{"compound": "Ag₄SnSiS₆", "space_group": "Cm", "method": "DFT-HSE06", "calculated VBM–CBM gap [eV]": 1.0}
{"compound": "C₂H₄N₂S₂", "space_group": "P2₁/c", "method": "vdW-DF-cx", "remark": "without LO-TO splitting", "highest phonon wavenumber at q = 0 (without LO–TO splitting) [1/cm]": 2983}
{"compound": "MnFePt2Ni4", "space_group": "Pmm2", "method": "DFT-PBEsol", "volume per atom [Å³/atom]": 12}
{"compound": "HfNbSe2Te2", "space_group": "P3m1", "method": "PET-MAD-S 1.6 (machine-learned potential)", "remark": "doubtful: it includes the strain energy of another functional's geometry", "E_f [eV per atom]": -1.0}
{"compound": "NaPbCoH6", "space_group": "F-43m", "method": "MACE-MPA-0 (machine-learned potential)", "lowest zone-center optical phonon frequency (negative if imaginary) [1/cm]": 76.47}
{"compound": "PbAg₂SnS₄", "space_group": "I222", "system": "started as I222 (form 1)", "method": "DFT-r2SCAN", "lattice parameter a [Å]": 6.902, "cell parameter along the b axis [Å]": 7.304, "c-axis length [Å]": 7.601, "ρ [g/cm³]": 5.805, "average nearest-neighbor distance ⟨dNN⟩ [Å]": 2.507, "closest interatomic contact involving lead [Å]": 3.084}
{"compound": "CoPt2Ge4", "space_group": "C2/m", "method": "optPBE-vdW", "remark": "doubtful: it includes the strain energy of another functional's geometry", "E_f [eV per atom]": -0.3}
{"compound": "ZrSi₃C₂Ge₂", "space_group": "Cm", "system": "at 1.5 GPa", "method": "DFT (LDA)", "DOS near EF (about ±0.2 eV) [states/eV per atom]": 0.138}
{"compound": "Cd₄Se₃Te", "space_group": "Cm", "system": "-1.2% biaxial strain in the (100) plane", "method": "MACE-MPA-0 (machine-learned potential)", "strain energy per atom [meV/atom]": 2.038, "average in-plane stress (tensile positive) [GPa]": -0.863}
{"compound": "AgBGeS₄", "space_group": "I4̄", "method": "DFT-HSE06", "remark": "doubtful", "direction-averaged hole mass mh (harmonic mean) [mₑ]": 2.122}
{"compound": "hexagonal La2O3", "space_group": "P-3m1", "system": "+1.2% shear strain between [0001] and [1-100]", "method": "WC", "strain energy per atom [meV/atom]": 0.542, "shear stress τ [GPa]": 0.883}
{"compound": "Sc₃ZnO", "space_group": "Cmcm", "method": "DFT (LDA)", "remark": "doubtful: it includes the strain energy of another functional's geometry", "E_f [eV per atom]": -1.6}
{"compound": "Fe₁₃Ni", "space_group": "Amm2", "system": "-0.75% biaxial strain in the (100) plane", "method": "DFT-PBEsol", "remark": "doubtful", "volume per atom [Å³/atom]": 10}
{"compound": "Ni2CoCuSn4", "space_group": "P-3m1", "method": "DFT-HSE06", "E_f [eV per atom]": -0.1}
{"compound": "Ca₂MgAuN", "space_group": "P4/mmm", "method": "DFT (LDA)", "remark": "without LO-TO splitting", "highest phonon wavenumber at q = 0 (without LO–TO splitting) [1/cm]": 552}
{"compound": "In₂Al₆As₇Bi", "space_group": "P3m1", "method": "PET-OMat-S (machine-learned potential)", "lowest zone-center optical phonon frequency (negative if imaginary) [1/cm]": 19.72}
{"compound": "Zr2InN", "space_group": "P63/mmc", "system": "+0.5% uniaxial strain along [0001]", "method": "DFT-HSE06", "DOS near EF (about ±0.2 eV) [states/eV per atom]": 0.342, "strain energy per atom [meV/atom]": 0.251, "σ_uniaxial (tensile > 0) [GPa]": 0.812}
{"compound": "O", "space_group": "P42/mnm", "system": "at 4 GPa", "method": "r²SCAN+D4", "largest atomic spin magnetic moment [μ_B]": 0.829, "median photon energy of the optical transitions [eV]": 15.35}
{"compound": "MoPt₅Cu₄", "space_group": "P4/mmm", "method": "SevenNet-0 (machine-learned potential)", "remark": "without LO-TO splitting", "highest phonon wavenumber at q = 0 (without LO–TO splitting) [1/cm]": 195}
{"compound": "CrVO4-type PVO₄", "space_group": "Cmcm", "system": "spins up-up-down-down", "method": "optPBE-vdW", "net magnetic moment μ [Bohr magnetons per atom]": 0.0}
{"compound": "Cd₃HgSSe₃", "space_group": "Pm", "method": "DFT-PBEsol", "volume per atom [Å³/atom]": 28}
{"compound": "Cr₂OSeBr₂", "space_group": "Pmmn", "system": "at 1 GPa", "method": "rVV10", "largest atomic spin magnetic moment [μ_B]": 2.847}
{"compound": "Hf₂VRu", "space_group": "P4/mmm", "method": "MACE-MPA-0 (machine-learned potential)", "remark": "not the ground state", "modulus of rigidity (Hill average) [GPa]": 64.41, "isotropic Young's modulus in the Voigt–Reuss–Hill (VRH) scheme [GPa]": 168.2, "single-crystal elastic constant C11 [GPa]": 254.3, "single-crystal elastic constant C12 [GPa]": 83.27, "single-crystal elastic constant C13 [GPa]": 91.93, "single-crystal elastic constant C33 [GPa]": 257.2}
{"compound": "CaSe", "space_group": "P63/mmc", "method": "DFT-PBEsol", "calculated minimum vertical band gap [eV]": 1.700, "experiment": "CaSe (Fm-3m): smallest direct gap = 4.9 eV (at an unstated temperature)"}